{"formula": "Hf2V2CN2", "sg": "Imm2", "xc": "r²SCAN", "remark": "without LO-TO splitting", "highest optical phonon frequency at Γ [cm^-1]": 674}
{"formula": "tetragonal ordered ZnS0.2Se0.8", "sg": "I-4", "xc": "r²SCAN", "remark": "without LO-TO splitting", "highest optical phonon frequency at Γ [cm^-1]": 298}
{"formula": "monoclinic ZrSe2I2", "sg": "C2/m", "xc": "rVV10", "remark": "without LO-TO splitting", "highest optical phonon frequency at Γ [cm^-1]": 292}
{"formula": "monoclinic RbTaSCl4", "sg": "C2", "case": "(010) plane strained biaxially by +2%, remaining dimensions unchanged", "xc": "r²SCAN", "remark": "without LO-TO splitting", "highest optical phonon frequency at Γ [cm^-1]": 501}
{"formula": "rhombohedral ThOHBr", "sg": "R-3m", "xc": "HSE06+D3(BJ)", "remark": "without LO-TO splitting", "highest optical phonon frequency at Γ [cm^-1]": 1351}
{"formula": "tetragonal Sc2CuSn", "sg": "P4/mmm", "xc": "SevenNet-0 (machine-learned potential)", "remark": "doubtful: it relaxed to a cell whose proportions differ from the given one's by over 8%; without LO-TO splitting", "highest optical phonon frequency at Γ [cm^-1]": 164}
{"formula": "orthorhombic Nb2Ni", "sg": "Fmmm", "xc": "HSE", "remark": "without LO-TO splitting", "highest optical phonon frequency at Γ [cm^-1]": 230}
{"formula": "orthorhombic W3MoSe4Te4", "sg": "Pmm2", "xc": "rVV10", "remark": "without LO-TO splitting", "highest optical phonon frequency at Γ [cm^-1]": 293}
{"formula": "tetragonal Rh5Ni", "sg": "P4/mmm", "xc": "HSE", "remark": "without LO-TO splitting", "highest optical phonon frequency at Γ [cm^-1]": 275}
{"formula": "NbAs2", "sg": "C2/m", "case": "+1.5% biaxial strain in the (001) plane", "xc": "optPBE-vdW", "remark": "without LO-TO splitting", "highest optical phonon frequency at Γ [cm^-1]": 268, "measured": "unstrained NbAs2 (monoclinic, C2/m): highest zone-centre phonon = 300 cm⁻¹ (single crystal, 10 K, polarized Raman scattering)"}
{"formula": "cubic PtCu", "sg": "Pm-3m", "xc": "PET-OMat-S (machine-learned potential)", "remark": "without LO-TO splitting", "highest optical phonon frequency at Γ [cm^-1]": 203}
{"formula": "tetragonal VPt3Zn2", "sg": "P4/mmm", "xc": "HSE", "remark": "without LO-TO splitting", "highest optical phonon frequency at Γ [cm^-1]": 283}
{"formula": "zincblende indium phosphide", "case": "biaxially strained by -2% in the (110) plane", "xc": "GFN1-xTB (tight binding)", "remark": "without LO-TO splitting", "highest optical phonon frequency at Γ [cm^-1]": 348, "measured": "unstrained InP (zinc blende (B3), F-43m): highest zone-centre phonon = 306.9 cm⁻¹ (confocal micro-Raman)"}
{"formula": "orthorhombic Ru4NiPdAl4", "sg": "Amm2", "case": "-1% strain applied along the [001] axis", "xc": "GGA-PBEsol", "remark": "without LO-TO splitting", "highest optical phonon frequency at Γ [cm^-1]": 370}
{"formula": "Cu2CdSiSe4", "sg": "Pmn21", "case": "+2% uniaxial strain along [010]", "xc": "HSE", "remark": "without LO-TO splitting", "highest optical phonon frequency at Γ [cm^-1]": 425}
{"formula": "Sb2Al3P5", "sg": "I-4m2", "case": "at 3 GPa", "xc": "GAM", "remark": "without LO-TO splitting", "highest optical phonon frequency at Γ [cm^-1]": 468}
{"formula": "wurtzite beryllium telluride", "case": "biaxially strained by +0.75% in the (11-20) plane", "xc": "GGA-PBEsol", "remark": "without LO-TO splitting", "highest optical phonon frequency at Γ [cm^-1]": 502, "measured": "BeTe (F-43m): highest zone-centre phonon = 461 cm⁻¹ (film, Raman scattering)"}
{"formula": "orthorhombic silicon carbide", "sg": "Cmmm", "case": "under an applied pressure of 6 GPa", "xc": "rev-vdW-DF2", "remark": "doubtful: the k-mesh, or the interpolation on it, may be too coarse; without LO-TO splitting", "highest optical phonon frequency at Γ [cm^-1]": 1439, "measured": "SiC (3-layer polytype, F-43m) at ambient pressure: highest zone-centre phonon = 795 cm⁻¹ (Raman)"}
{"formula": "TiPtSi", "sg": "F-43m", "xc": "r²SCAN", "remark": "without LO-TO splitting", "highest optical phonon frequency at Γ [cm^-1]": 295}
{"formula": "monoclinic Ni2InF8", "sg": "C2/m", "xc": "rVV10", "remark": "not the ground state; doubtful; without LO-TO splitting", "highest optical phonon frequency at Γ [cm^-1]": 568}
{"formula": "PdAg5", "sg": "Cmmm", "case": "+2.4% biaxial strain in the (100) plane, other dimensions held", "xc": "PET-MAD-S 1.6 (machine-learned potential)", "remark": "without LO-TO splitting", "highest optical phonon frequency at Γ [cm^-1]": 145}
{"formula": "orthorhombic Tl2H2I3Br", "sg": "Fmm2", "case": "biaxially strained by -0.5% in the (001) plane", "xc": "PET-MAD-S 1.6 (machine-learned potential)", "remark": "without LO-TO splitting", "highest optical phonon frequency at Γ [cm^-1]": 1288}
{"formula": "Y3Ag3ZrTe8", "sg": "R-3m", "xc": "GGA-PBEsol", "remark": "without LO-TO splitting", "highest optical phonon frequency at Γ [cm^-1]": 181}
{"formula": "TiIrP", "sg": "F-43m", "case": "at 2 GPa", "xc": "SevenNet-0 (machine-learned potential)", "remark": "without LO-TO splitting", "highest optical phonon frequency at Γ [cm^-1]": 247}